## MgPd3HgIn intermetallic in P4mm
r2SCAN results
ρ: 10.77 g cm⁻³
ΔE vs. competing phases: 41 meV/atom
cohesive energy Ec: 3.33 eV atom⁻¹
electronic density of states at the Fermi level N(EF): 0.37 per eV per atom

## Ba3Si2As4 in C2/c
r2SCAN+rVV10 results
V/N: 30.2 Å^3/atom
measured: volume = 30.00 Å³/atom (diffraction)

## NiCoO2 in P4/mmm
r2SCAN results
V/N: 9.2 Å^3/atom

## SrPbMnO4 in P4/mbm
r2SCAN+rVV10 results
calculated Eg: 0.00 eV

## magnesium iron molybdenum oxide MgFeMo2O8 in P1
r2SCAN+U results
ρ: 4.39 g cm⁻³
ΔE vs. competing phases: 29 meV/atom

## C5H2NBrCl4 in P1, no spin
r2SCAN+D4 results
formation energy: -0.04 eV atom⁻¹

## MnScTiO4 in C2/c
r2SCAN+U+rVV10 results
calculated smallest valence-to-conduction band separation at the same k-point: 1.24 eV

## Ba2SrI6 in P-62m
vdW-DF-cx results
ρ: 5.36 g cm⁻³
ΔE vs. competing phases: -7 meV/atom